Calculations on cubic Fr₂NiCl₆ (Fm3̄m, #225) with HSE06 (remark: doubtful) yield a hole mass (harmonic mean over directions) of 3.667 m_e.

With HSE06, we obtain for orthorhombic FeSn₂ (Fmmm, #69) a density of states within about 0.4 eV of the Fermi level of 0.330 states/eV per atom and a largest spin moment on one atom of 2.937 μB. Experimentally, FeSn2 (C16 (CuAl2 type), I4/mcm) has an ordered moment of 1.64 μB (for Fe, 5 K).

With r2SCAN, we obtain for neutral antisite Al on the Co sublattice in tetragonal CoNi₂AgAl₄ (P4/mmm, #123) (relative to the pure elements, supercell of 32 atoms) a formation energy of 2.24 eV.

Calculations on a Sn dopant on a P site (next to 4 In) in tetragonal In₂Al₃P₅ (I4̄m2, #119) (substituted fraction x = 1/25) with r2SCAN+D3(BJ)-ATM yield a substitution energy of 2.42 eV.

Calculations on triclinic Cd₄SiGe₃P₄As₄ (P1, #1) with HSE06 yield a density of 4.941 g/cm³, a mean distance to the nearest neighbour of 2.394 Å, a lattice constant a of 6.868 Å, a lattice constant b of 6.873 Å, a lattice constant c of 8.283 Å and a mean distance from Si to its 4 nearest neighbours of 2.316 Å.

Calculations on a Bi dopant on a Se site (site 2 of 2) in trigonal RbSe (P31m, #157) (substituted fraction x = 1/18) with MACE-MPA-0 (machine-learned potential) yield a substitution energy of 1.55 eV.

Calculations on hexagonal IrCo₂Ni (P6̄m2, #187) with r2SCAN yield a lattice constant a of 2.601 Å, a lattice constant c of 8.153 Å, a density of 12.82 g/cm³, a mean distance to the nearest neighbour of 2.498 Å and a shortest distance between two atoms of 2.465 Å.

Calculations on the rhombohedral V₂IrC(112̄0) surface (R3m, #160) (t_film = 8.5 Å) with PBEsol yield a surface energy of 3.48 J/m².

Calculations on the monoclinic Ga₂Ge₂O₇(010) surface (C2/m, #12) (t_film = 4.3 Å) with HSE12 yield a computed smallest direct gap of 4.298 eV.

Calculations on the monoclinic Pd₈As₂P(100) surface (C2/m, #12) (t_film = 6.7 Å) with PBEsol yield a computed band gap of 0.00 eV.

With PBEsol, we obtain for a neutral Sb vacancy in Nb2CSb (R-3m) (28-atom cell) a density of states within about 0.4 eV of the Fermi level of 0.698 states/eV per atom.

With HSE06, we obtain for orthorhombic Ti₃Mo₂Si₃ (Amm2, #38) a density of states within about 0.4 eV of the Fermi level of 0.486 states/eV per atom.

With PET-OMat-S (machine-learned potential), we obtain for monoclinic Ta₄NbV₂ (P2₁/m, #11) a formation energy of 0.04 eV per atom.

Calculations on the tetragonal NiAlS₂(110) surface (I4̄2d, #122) (t_film = 3.7 Å) with PBEsol yield a largest spin moment on one atom of 0.795 μB.

With MS0, we obtain for a neutral N interstitial in VSiSb (P4/nmm) (24-atom cell) a density of states within about 0.4 eV of the Fermi level of 0.321 states/eV per atom.

Calculations on the rhombohedral W₃Mo₃Al₂(101̄0) surface (R32, #155) (t_film = 4.0 Å) with EAM (force field) yield a surface energy of 1.74 J/m².

Calculations on the cubic MgYCu₂(110) surface (Fm3̄m, #225) (t_film = 11.6 Å) with HSE06 yield a work function of 3.07 eV.

With optB88-vdW, we obtain for Sn substituting for Ta in TaP (I41md) (1 in 18) a computed gap between filled and empty levels of 0.000 eV.

With r2SCAN+rVV10, we obtain for a neutral Ir interstitial in trigonal Mg₃Y₃IrPt₂ (P31m, #157) (supercell of 27 atoms) a density of states within about 0.4 eV of the Fermi level of 0.563 states/eV per atom.

Calculations on the (110) surface of K2LiGaAs2 (Cmce) (4.8 Å film) with HISS yield a computed band gap of 1.71 eV.

With r2SCAN+rVV10, we obtain for the (0001) surface of Cu3Ge (P63/mmc) (12.5 Å film) a work function of 4.80 eV. Experimentally, Cu3Ge (ε1 (orthorhombic), Pmmn) has a work function of 4.47 eV (film, epitaxial on c-plane sapphire, twinned, average over surface, KPFM).

With r2SCAN-L, we obtain for Nb2Sn2Te5SSe2 (Cm) (remark: doubtful: it includes the strain energy of another functional's geometry) an energy of mixing from NbSnS3Se and NbSnTe3Se in the Pm structure of 8.701 meV/atom.

With PBEsol, we obtain for Mn substituting for Ge (site 2 of 2) in Ge3N4 (P31c) (1 in 12) a net spin moment of the cell of 3 μB and a largest spin moment on one atom of 2.254 μB.

With TASK, we obtain for the tetragonal Sr₂NbO₄(100) surface (I4/mmm, #139) (t_film = 10.0 Å) a computed band gap of 0.00 eV.

With LDA, we obtain for the orthorhombic AgCuIn₂Bi₂(110) surface (F222, #22) (t_film = 9.7 Å) a density of states within about 0.2 eV of the Fermi level of 0.450 states/eV per atom.

Calculations on the tetragonal Sc₄IrBi₂(101) surface (I4/mcm, #140) (t_film = 12.3 Å) with HSE12 yield a density of states within about 0.2 eV of the Fermi level of 0.318 states/eV per atom.

Calculations on the orthorhombic ZnTiO₃(110) surface (Cmc2₁, #36) (t_film = 11.8 Å) with r2SCAN yield an electron affinity of 4.27 eV.

With PBEsol, we obtain for an Y dopant on a Ba site in tetragonal Ba₂SrInO (P4/mmm, #123) (substituted fraction x = 1/12) a density of states within about 0.4 eV of the Fermi level of 0.618 states/eV per atom.

With HSE06, we obtain for the (001) surface of Hf2Ta3 (C2/m) (11.6 Å film) (remark: doubtful: it includes the strain energy of another functional's geometry) a surface energy of 2.25 J/m².

Calculations on a P dopant on a N site (site 3 of 3) in trigonal Hf₃Zr₂TiN₆ (P3̄m1, #164) (substituted fraction x = 1/24) with r2SCAN+D3(BJ)+SOC yield a density of states within about 0.4 eV of the Fermi level of 0.318 states/eV per atom.

Calculations on monoclinic Ti₂HgBr₄ (C2/m, #12) with PET-OMat-S (machine-learned potential) (remark: doubtful: it relaxed to a cell whose proportions differ from the given one's by over 8%; without LO-TO splitting) yield a highest zone-center phonon of 313 cm⁻¹.

With HSE06, we obtain for a neutral Al-site vacancy in tetragonal In₃AlP₄ (I4̄2m, #121) (supercell of 32 atoms) (remark: doubtful: the moment doesn't fit the electron count, so bands are partly filled on this k-mesh) a computed widest gap near the Fermi level of 1.450 eV, a computed gap between filled and empty levels of 0.000 eV, a net spin moment of the cell of 0.750 μB and a largest spin moment on one atom of 0.083 μB. In experiments on In3AlP4 (alloy, P63mc), the band gap is 2.05 eV (nanostructure, 300 K, cathodoluminescence).